the orthorhombic ordered Al₀.₅Ga₀.₅N (100) surface [Pca2₁, no. 29] (11.0 Å thick film) was studied in GGA-PBE, where its computed band-gap energy equals 2.05 eV.
Within PET-OMat-S (machine-learned potential), the FeSi-type RuSi (001) surface (4.7 Å thick film) is found to have a surface energy γ of 2.03 J m⁻².
the orthorhombic ScZrGa₂ (110) surface [Pmmm, no. 47] (9.6 Å thick film) was studied in PET-OMat-S (machine-learned potential), where its surface energy γ equals 1.16 J m⁻².
Within MACE-MPA-0 (machine-learned potential), monoclinic NaAgGeS₃ [P2₁, no. 4] (remark: doubtful: the cell and its end members may not have kept one structure) is found to have an alloy formation enthalpy from the Cmc21 parent compounds Ag₂GeS₃ and Na₂GeS₃ of 1.944 meV per atom.
A neutral vacancy on the Al sublattice in orthorhombic In₂AlN₃ [Cmc2₁, no. 36] (24-atom supercell, referenced to the pure elements) was studied in revPBE+D3(BJ) (remark: doubtful: it includes the strain energy of another functional's geometry), where its formation energy equals 8.95 eV.
Within PET-OMat-S (machine-learned potential), monoclinic Co₂Ag₂SiGe₃ [Pm, no. 6] is found to have a G_VRH of 33.64 GPa, a Young's modulus (Voigt–Reuss–Hill average) of 90.48 GPa and a highest phonon frequency at q = 0 for the cell used in the calculation of 333.1 cm^-1.
Within PBE+D3(BJ), the cubic GaP (110) surface (13.5 Å thick film) is found to have a valence band maximum below the vacuum level of 5.33 eV. Experimentally, it has an ionisation energy of 6.01 eV ((110) face).
hcp Ru was studied in rev-vdW-DF2, where its density of electronic states g(E) within roughly 0.4 eV on either side of the Fermi level equals 0.757 states/eV per atom.
Within PET-OMAD-S (machine-learned potential), trigonal CuAl₃ [P3̄m1, no. 164] is found to have a formation enthalpy of -0.03 eV atom⁻¹.
Within SevenNet-l3i5 (machine-learned potential), Ti2NbCN2 [Immm] is found to have an average volume per atom of 10.3 Å³ per atom.
hexagonal HfWN₂ [P6̄, no. 174] was studied in GGA-PBE, where its density of electronic states g(E) within roughly 0.4 eV on either side of the Fermi level equals 0.160 states/eV per atom.
A neutral native Cd interstitial in cubic ordered Cd₀.₇₅Zn₀.₂₅Te [P4̄3m, no. 215] (32-atom simulation cell) was studied in r²SCAN, where its maximum host-atom displacement equals 0.215 Å.